LDA predicts that trigonal TiReS2Te2 (space group P3m1, no. 156) has a D(E) averaged from about 0.2 eV below to about 0.2 eV above E_F of 0.805 states/eV per atom. r2SCAN gives tetragonal LuCuOS (space group P4/nmm, no. 129) (under 5 GPa) a low-frequency dielectric constant of 18. MS2 predicts that trigonal TlPbGaBr6 (space group P3, no. 143) has a formation energy from the elements of -0.9 eV atom⁻¹. r2SCAN gives trigonal In3Al3PSb5 (space group P3m1, no. 156) a frequency of the lowest Γ-point optical mode (negative values denote imaginary frequencies) of 26.94 cm^-1. PBEsol predicts that orthorhombic LaAuSe2 (space group Pnnm, no. 58) has a frequency of the lowest Γ-point optical mode (negative values denote imaginary frequencies) of 11.49 cm^-1, an average ε_∞ of 9.110 and a static refractive index n(0) averaged over directions of 3.018. r2SCAN predicts that reidite (ZrSiO4) has a V/N of 10 A^3/atom. When ZrSiO4 (I41/a) is measured, the volume is 9.81 Å³/atom (diffraction). r2SCAN gives defect stannite ZnIn2Se4 a V/N of 28 A^3/atom. Experiment gives ZnIn2Se4 (I-4) a volume of 26.60 Å³/atom (diffraction). r²SCAN+rVV10 gives trigonal PbClI (space group P3m1, no. 156) (at the lattice parameters of CaClI) a mean nearest-neighbour (NN) spacing of 2.985 angstrom and an average nearest-neighbor distance at the 6-coordinate Pb site of 3.034 angstrom.